Computed values

GGA-PBEsol run on Ag1 Au2 In1 (space group P3m1) finished: density of electronic states g(E) within roughly 0.2 eV on either side of the Fermi level = 0.243 states/eV per atom, Fermi-surface average of v_F = 10.43 10⁵ m/s, ħω_p (directional average) = 6.882 eV, basal-plane Drude plasma energy ħω_p = 6.771 eV, bare c-axis plasma frequency ω_p,c = 7.098 eV, orientation-averaged ρλ product = 11.95 10⁻¹⁶ Ω m²
GFN1-xTB (tight binding) run on In4PAs3 (space group R3m), +2.4% uniaxial strain along [11-20], other dimensions held finished: strain energy per atom = 3.965 meV per atom, uniaxial normal stress (compression negative) = 1.889 GPa
GGA-PBEsol run on C2 Si1 Ta1 (space group P63mc), (0001) in-plane biaxial strain of +1.2% finished: atomic volume = 12.4 A^3/atom
r²SCAN run on VIrSi2 (space group Pmc21), -1% biaxial strain in the (001) plane finished: atomic volume = 13.3 A^3/atom
GGA-PBE run on Al5 Co2 Pt1 Ru2 (space group P4mm) finished: atomic volume = 13.0 A^3/atom
GGA-PBE run on Bi1 K1 Na1 Nb1 O6 (space group Pmmm) (remark: doubtful) finished: density of electronic states g(E) within roughly 0.2 eV on either side of the Fermi level = 0.098 states/eV per atom
MS2 run on hcp tantalum finished: atomic volume = 18.1 A^3/atom; vs measured: Ta (P-421m): volume = 18.44 Å³/atom (295 K, diffraction)
LDA run on aluminum monoxycarbide (space group P-6m2) finished: formation energy per atom = -1.40 eV/atom
GGA-PBEsol run on Bi1 Ca1 Fe1 O6 Sr1 (space group F-43m), 4 GPa finished: lattice constant a = 7.980 Å, theoretical density = 6.385 g/cc, mean distance to the closest neighbouring atom = 2.069 Å, mean bond length between the Ca site and its 12 nearest neighbours = 2.826 Å
GGA-PBE run on cubic boron arsenide (space group F-43m), (001) in-plane biaxial strain of +1% (remark: without LO-TO splitting) finished: highest-frequency Γ mode without LO–TO splitting = 670 cm-1; vs measured: unstrained BAs (zinc blende, F-43m): highest zone-centre phonon = 698 cm⁻¹ (single crystal, 294 K, Raman spectroscopy)
rSCAN run on C5 Si3 Ti2 (space group R3m), (0001) in-plane biaxial strain of -1.2% (remark: doubtful) finished: average electron effective mass = 0.75 m_0
PET-OMat-S (machine-learned potential) run on rubidium auride (space group Pm-3m), (001) in-plane biaxial strain of +2.25% finished: strain energy per atom = 2.764 meV per atom, mean biaxial stress (tension positive) = 0.527 GPa
GGA-PBEsol run on spinel manganese dioxide finished: formation energy per atom = -1.72 eV/atom; vs measured: MnO2 (phase not stated): formation enthalpy = -519.7 kJ/mol, or -1.795 eV/atom (298 K)
rev-vdW-DF2 run on GeSiCSn (space group P3m1) finished: formation energy per atom = 0.38 eV/atom
GGA-PBEsol run on Cd1 Hg1 Te2 (space group Pmc21), +2.4% strain applied along the [100] axis finished: strain energy per atom = 2.134 meV per atom, uniaxial normal stress (compression negative) = 0.876 GPa
PBE0@PBE run on CdZn2O3 (space group Imm2) finished: calculated smallest direct gap = 2.388 eV